DFT results

compound	space group	case	theory	remark	result	expt.
WTi5C6	C2/m	(100) face, 6.4 Å slab	DFT (r2SCAN)	-	work function 4.00 eV	-
TiMo3S4Se4	Pmm2	V_Mo^× defect (site 1 of 3), cell size N_atoms = 24	r²SCAN+rVV10	-	density of states within about 0.4 eV of the Fermi level 0.140 states/eV per atom	-
Ge3Sn	P-4m2	neutral Li interstitial, 32-atom cell, Ge-rich	optB88-vdW	doubtful: it includes the strain energy of another functional's geometry	formation energy 0.11 eV	-
ordered Sn0.2Si0.8C	Cm	V_Si^× defect (site 4 of 4), pure-element reservoirs, 30-atom supercell	revPBE+D3(BJ)	doubtful: it includes the strain energy of another functional's geometry	formation energy 8.06 eV	-
Ti2Ag	I4/mmm	(001) surface, 5.9 Å film	DFT (r2SCAN)	-	density of states within about 0.2 eV of the Fermi level 1.996 states/eV per atom	-
Sc2Ge2Te5	P-3m1	neutral Te-on-Ge antisite, 36-atom cell, from the pure elements	MACE-MPA-0 (machine-learned potential)	doubtful: it includes the strain energy of another functional's geometry	formation energy 1.05 eV	-
ordered Al0.5Ga0.5N	P-4m2	(100) face, 7.9 Å slab	DFT (PBE)	-	electron affinity 3.64 eV	-
Ru2Ni	P-3m1	(11-20) face, 5.3 Å slab	DFT (PBEsol)	-	theoretical band gap 0.00 eV	-
AgCuAl3	P3m1	-	PET-MAD-S 1.6 (machine-learned potential)	-	lowest optical phonon at the zone centre (negative if imaginary) 99.22 cm⁻¹	-
BaCo2As2	I4/mmm	(101) face, 3.7 Å slab	DFT (PBEsol)	-	surface energy 1.12 J/m2	-
TiN	-	C_N defect, 1/16 substitution	DFT (PBE)	-	lattice constant a 4.254 Å; mean distance from the doped site to its 6 nearest neighbours 2.107 Å; change in volume per atom 0.383 %	-
Sn4Se7S	P3m1	Sb substituting for Se (site 3 of 3), 1 in 21	r²SCAN+rVV10	-	net spin moment of the cell 1 μB; largest spin moment on one atom 0.202 μB	-
GaSb	I-4m2	(100) surface, 13.6 Å film	DFT (LDA)	-	theoretical band gap 0.00 eV	bulk GaSb (cubic, F-43m): band gap 0.7 eV (300 K)
MgZnSnGeO6	R3	-	RPBE	-	volume 11.5 Å³/atom	-
IrPd3	P-3m1	(10-10) face, 7.0 Å slab	rVV10	doubtful: it includes the strain energy of another functional's geometry	surface energy 1.88 J/m2	-
NbSi3C4	P3m1	-	GFN1-xTB (tight binding)	-	density of states within about 0.4 eV of the Fermi level 0.426 states/eV per atom	-
SrCaSTe	R3m	V_S^× defect, pure-element reservoirs, 28-atom supercell	r²SCAN+D4	doubtful: it includes the strain energy of another functional's geometry	formation energy 5.43 eV	-
CoRuPt2Ni4Si8	Cm	-	PET-OMat-S (machine-learned potential)	-	volume 13.2 Å³/atom	-
ordered Ga0.2Al0.8As	Imm2	-	CHGNet 0.3.0+D3(BJ) (machine-learned potential)	-	volume 22.5 Å³/atom	-
InBPSb	P3m1	(11-20) surface, 7.9 Å film	HSE06@PBE	-	theoretical smallest direct gap 1.572 eV	-
thorite (ThSiO4)	-	(110) face, 5.0 Å slab	DFT (r2SCAN)	-	electron affinity 2.71 eV	-
ordered GaTe0.75S0.25	Cm	-	r²SCAN+D3(BJ)	-	mean distance from Te to its 3 nearest neighbours 2.644 Å	-
Sb2Se2Te	-	two-dimensional (2D) nanosheet, with -1.6% equibiaxial strain applied in the sheet plane	DFT (LDA)	doubtful	ionization potential 5.42 eV	-
ordered PbSi1.5Ge2.5	I-4m2	-	DFT (r2SCAN)	-	density of states within about 0.4 eV of the Fermi level 0.075 states/eV per atom	-
Al2CS	R3m	(11-20) surface, 6.9 Å film	DFT (PBE)	-	ionization potential 4.85 eV	-
α-SnS	-	two-dimensional (2D) nanosheet, 2L	HSE06@PBE	doubtful	theoretical smallest direct gap 1.968 eV	bulk SnS (alpha-SnS, orthorhombic Pnma): smallest direct gap 1.3 eV (single crystal, 300 K, spectroscopic ellipsometry)
Zn6SeTe5	C2	(100) face, 19.1 Å slab	DFT (PBEsol)	-	electron affinity 3.75 eV	-
ordered Hf0.75Zr0.25N	Imm2	(100) face, 6.3 Å slab	DFT (r2SCAN)	-	work function 4.02 eV	-
MoGe2	Pnma	(100) surface, 12.6 Å film	DFT (LDA)	doubtful: it includes the strain energy of another functional's geometry	surface energy 2.14 J/m2	-
ordered SnS1.5Se0.5	Imm2	-	DFT (PBE)	-	lattice constant a 7.504 Å; lattice constant b 7.618 Å; lattice constant c 10.65 Å	-
NaCuAs	P63/mmc	-	DFT (r2SCAN)	-	density of states within about 0.4 eV of the Fermi level 0.549 states/eV per atom	-
Sn6Ge3PbSi2	C2	-	RPBE	-	density of states within about 0.4 eV of the Fermi level 0.081 states/eV per atom	-